DFT results

Formula, Space group, Case, Method, Bulk elastic modulus [GPa], lab value
Cs2K2Mg3F10, I4/mmm, -, r2SCAN+rVV10, 58, -
GdSnTaO6, #14, -, DFT (r2SCAN), 154, -
AlTi4N4, #87, -, DFT (r2SCAN), 235, -
Hf2TiSnO8, #3, -, DFT (r2SCAN), 194, -
Th3Ni13B2, #191, -, DFT (r2SCAN), 177, -
LiLa2BiO6, #14, -, DFT (r2SCAN), 94, -
KMnO4, #62, -, r2SCAN+U, 21, -
Mg3Mn2Ti5N10, #8, -, DFT (r2SCAN), 232, -
SnSe2, #29, -, r2SCAN+rVV10, 19, -
HfTaPd6, P63/mmc, -, DFT (r2SCAN), 211, -
Pd6PtAu2Hg9, Cmmm, -, DFT (r2SCAN), 124, -
CsLiHfSe3, #63, -, r2SCAN+rVV10, 36, -
ReB4, #194, -, DFT (r2SCAN), 323, -
Lu3Sc2N4, #166, spin-restricted, DFT (r2SCAN), 144, -
Sr2FeScO5, #46, -, r2SCAN+U, 120, -
Li3Sc5Co4, #123, -, DFT (r2SCAN), 41, -
TiBeGe, P63/mmc, -, DFT (r2SCAN), 133, -
Li2CuVS4, #121, -, DFT (r2SCAN), 47, -
BiScO3, #148, -, DFT (r2SCAN), 37, -
Zr3Sn2C2, #166, -, DFT (r2SCAN), 132, -
Nd5CdTe4, I4/m, -, r2SCAN+rVV10, 61, -
KZnBe3AsTe3, #156, -, DFT (r2SCAN), 48, -
ordered In1.5Ga0.5O3, #148, -, DFT (r2SCAN), 178, -
Ir5HgSn6, P-3m1, -, DFT (r2SCAN), 133, -
CuFeS2, #26, -, DFT (r2SCAN), 83, "CuFeS2 (chalcopyrite, tetragonal, I-42d): bulk modulus = 69.9 GPa (powder, high-pressure X-ray diffraction)"
ordered MgIn2Se0.5S3.5, #8, -, DFT (r2SCAN), 73, -
Hg2Zr8N7, P-3m1, -, DFT (r2SCAN), 194, -
Co3AlO6, #146, -, DFT (r2SCAN), 272, -
Mg2RuRh, #139, -, DFT (r2SCAN), 120, -
KNdS2, R-3m, -, r2SCAN+rVV10, 45, -
Pt10As3Te17, #1, -, DFT (r2SCAN), 43, -
Sn9Sb6OSe2, #8, -, DFT (r2SCAN), 32, -